compound & space group & system & method & result & experiment \\
\hline
GaSb-I & - & uniaxial strain ε = +0.75% along [111] & PBE0 & calculated direct gap Eg,dir 1.491 eV & unstrained GaSb (zincblende, F-43m): band gap = 0.81 eV (4 K) \\
Al3Cu2 & P-3m1, No. 164 & - & r²SCAN & mean atomic volume 14.5 Å³ per atom & - \\
MgSrSi & P-6m2, No. 187 & - & PET-MAD-S 1.6 (machine-learned potential) & bulk modulus 37 GPa & - \\
Nb2CN & P3m1, No. 156 & - & PET-OMat-S (machine-learned potential) & formation energy per atom -0.35 eV atom⁻¹ & - \\
beta-AlCo & - & - & EAM (force field) & mean atomic volume 13.1 Å³ per atom & - \\
RbN3 & P4/mmm & - & GGA-PBEsol & mean atomic volume 19.2 Å³ per atom & - \\
ordered Ga0.5Al0.5P & P-4m2, No. 115 & biaxial ε∥ = +2.4%, (110) plane & PET-OMAD-S (machine-learned potential) & mean atomic volume 20.8 Å³ per atom & - \\
Al2MgO4 spinel & Fd-3m, No. 227 & biaxial ε∥ = -3%, (001) plane & DFT-LDA & electron effective mass 0.38 m_e & - \\
ZnGeN2 & R-3m, No. 166 & biaxial ε∥ = -2.4%, (0001) plane & PBEsol+D3 & mean atomic volume 9.0 Å³ per atom & unstrained ZnGeN2 (Pna21): volume = 11.40 Å³/atom (diffraction) \\
B1 MgO & - & - & DFT-LDA & Poisson's ratio (Voigt–Reuss–Hill average) 0.187; longitudinal wave speed cL in a polycrystal 9.771 km/s; speed of sound (shear waves, polycrystal) 6.060 km/s; Debye temperature from elastic constants 955.5 K & Poisson's ratio = 0.18 (rock salt, 293 K), longitudinal speed of sound = 9.771 km/s (polycrystal, 99.95% dense, 295 K, ultrasonic interferometry), transverse speed of sound = 6.04 km/s (isotropic average), Debye temperature = 945 K (300 K, from elastic constants) \\
LaCo2B2 & I4/mmm & +3% uniaxial strain along [001] & GGA-PBEsol & ρ(300 K) 21.9 micro-ohm cm & unstrained LaCo2B2 (I4/mmm): resistivity = 70 μΩ cm (polycrystal, 300 K, DC four-probe) \\
Al2Ni & P-3m1, No. 164 & - & GGA-PBEsol & mean atomic volume 13.5 Å³ per atom & - \\